Calculated properties

Formula, Symmetry, expt., Functional, Bulk modulus [GPa]
ZrN, "P-6m2, no. 187", "ZrN (Fm-3m): bulk modulus 216 GPa (single crystal, from measured single-crystal elastic constants)", WC, 242